Q: What does r2SCAN give for hexagonal CeGa2 [P6/mmm, #191]?
A: The energy of formation is -0.72 eV/atom.
Measurements on CeGa2 (P6/mmm) find a formation enthalpy of -213.3 kJ/mol (high-temperature direct synthesis calorimetry).

Task: estimate the r2SCAN result for monoclinic ReGeAs [C2/m, #12].
Answer: energy of formation -0.03 eV/atom

Task: estimate the r2SCAN result for orthorhombic TiFe6Ga6 [Immm, #71].
Answer: energy of formation -0.21 eV/atom

Task: estimate the r2SCAN+rVV10 result for orthorhombic Ra2ZnBi2 [Ibam, #72].
Answer: energy of formation -0.84 eV/atom

Q: What does PBE give for U2AsN2 [P-3m1]?
A: The energy of formation is -1.29 eV/atom.

Q: What does HSEsol give for triclinic AgAuBr4 [P-1, #2]?
A: The energy of formation is -0.29 eV/atom.

Task: estimate the r2SCAN+U result for tetragonal Mn4SiO6 [I-4, #82].
Answer: energy of formation -2.25 eV/atom

Q: What does r2SCAN give for Li2Be11H24 [Cc]?
A: The energy of formation is -0.13 eV/atom.

Q: What does r2SCAN give for tetragonal HoPt2Si2 [I4/mmm, #139]?
A: The energy of formation is -1.09 eV/atom.

Task: estimate the r2SCAN+rVV10 result for monoclinic Pb(BF4)2 [C2, #5].
Answer: energy of formation -2.99 eV/atom

Q: What does r2SCAN give for tetragonal U3Si2C2 [I4/mmm, #139]?
A: The energy of formation is -0.06 eV/atom.

Task: estimate the r2SCAN+U result for triclinic CdNi2O5 [P-1, #2].
Answer: energy of formation -0.90 eV/atom

Q: What does r2SCAN give for orthorhombic CaCuFe2O5 [Cmcm, #63]?
A: The energy of formation is -1.81 eV/atom.

Q: What does r2SCAN give for rhombohedral Ba3BiAs [R3c, #161]?
A: The energy of formation is -1.22 eV/atom.

Task: estimate the r2SCAN result for hexagonal LuNbN2 [P63/mmc, #194] (non-spin-polarized).
Answer: energy of formation -1.74 eV/atom

Q: What does r2SCAN give for cubic Ti3Sb?
A: The energy of formation is -0.44 eV/atom.

Q: What does r2SCAN+rVV10 give for monoclinic Ba2CaCl6 [P21/c, #14]?
A: The energy of formation is -2.91 eV/atom.

Q: What does r2SCAN give for triclinic K4CuO4 [P-1, #2]?
A: The energy of formation is -1.17 eV/atom.

Q: What does r2SCAN give for tetragonal BaAgZnSb2 [P4/nmm, #129]?
A: The energy of formation is -0.54 eV/atom.

Q: What does r2SCAN give for orthorhombic ZrIrP [Pnma, #62]?
A: The energy of formation is -1.26 eV/atom.

Q: What does r2SCAN give for rhombohedral KLaMg7As6 [R3, #146]?
A: The energy of formation is -0.93 eV/atom.

Task: estimate the r2SCAN result for Ni4As5Se3 [R3].
Answer: energy of formation -0.30 eV/atom

Q: What does PBE give for cubic LiSc2Pd [Fm-3m, #225]?
A: The energy of formation is -0.44 eV/atom.

Q: What does r2SCAN+U give for Co3Fe2TiO8 [R-3m]?
A: The energy of formation is -1.87 eV/atom.

Task: estimate the r2SCAN result for monoclinic Pt3CrO8 [P2/m, #10].
Answer: energy of formation -1.01 eV/atom

Q: What does r2SCAN give for monoclinic CaMnF5 [C2/c, #15]?
A: The energy of formation is -3.44 eV/atom.

Q: What does r2SCAN give for tetragonal FePt2Zn [I4/mmm, #139]?
A: The energy of formation is -0.49 eV/atom.

Q: What does r2SCAN give for orthorhombic ThCo2 [Cmmm, #65]?
A: The energy of formation is -0.08 eV/atom.

Task: estimate the HSE06 result for monoclinic B2C [Cm, #8].
Answer: energy of formation 0.25 eV/atom

Task: estimate the r2SCAN result for monoclinic NaEuBO3 [C2/m, #12].
Answer: energy of formation -2.71 eV/atom

Task: estimate the r2SCAN+rVV10 result for Hg2CdO3 [Cmcm].
Answer: energy of formation -0.73 eV/atom

Q: What does r2SCAN+rVV10 give for orthorhombic Na2FeCl4 [Cmmm, #65]?
A: The energy of formation is -1.71 eV/atom.